Calculated properties

Mg4Si2O7(OH)2·H2O (Imm2, No. 44)
functional: the RPA on the volume (on r2SCAN's orbitals)
volume in the random-phase approximation: 11.61 Å³/atom

SnZrNiO6 (P6_322, No. 182)
functional: r2SCAN+U+rVV10
E_form: -2.00 eV atom⁻¹

IrCoMn2Si2 (Pmn2_1, No. 31)
functional: r2SCAN meta-GGA
shear elastic modulus: 86 GPa
elastic modulus: 221 GPa

CrPdSe3 (P2_1/c, No. 14)
functional: r2SCAN+rVV10
density ρ: 6.84 g/cc
energy above the lowest-energy combination of other phases: 101 meV/atom
cohesive energy of the solid: 3.75 eV atom⁻¹
DOS at the Fermi level: 0.55 per eV per atom

Ti2ZrSi (I4/mmm, No. 139)
functional: r2SCAN meta-GGA
total magnetic moment per atom: 0.00 μB per atom

Na4LiMnOF5 (R3m)
functional: r2SCAN+U
shear elastic modulus: 23 GPa
elastic modulus: 62 GPa

AuPS4 (P-1, No. 2)
functional: DD-RSH-CAM with spin-orbit coupling
computed band gap: 2.32 eV

Al5Ga3Fe2 (C2, No. 5)
functional: r2SCAN meta-GGA
total magnetic moment per atom: 0.00 μB per atom

Rh3BiS6 (P2_12_12_1, No. 19)
functional: r2SCAN+rVV10
total magnetic moment per atom: 0.00 μB per atom

BaCO3 (P-62m, No. 189)
functional: r2SCAN meta-GGA
V/N: 14.7 Å³/atom
observed: BaCO3 (Pnma): volume = 15.19 Å³/atom (diffraction)

CuTl2LiSiTe4 (Cm, No. 8)
functional: r2SCAN+rVV10
total magnetic moment per atom: 0.00 μB per atom

TlAsO3 (R-3, No. 148)
functional: r2SCAN meta-GGA
E_form: -1.25 eV atom⁻¹

Pt2Au2ZrO5 (R3m)
functional: r2SCAN meta-GGA
total magnetic moment per atom: 0.00 μB per atom

ZnAlMoS4 (Imm2)
functional: r2SCAN meta-GGA
computed band gap: 1.23 eV

AuPdZrYBa (C2/m, No. 12)
functional: r2SCAN meta-GGA
computed band gap: 0.00 eV

In2CoSc (Fm-3m, No. 225)
functional: r2SCAN meta-GGA
shear elastic modulus: 24 GPa
elastic modulus: 65 GPa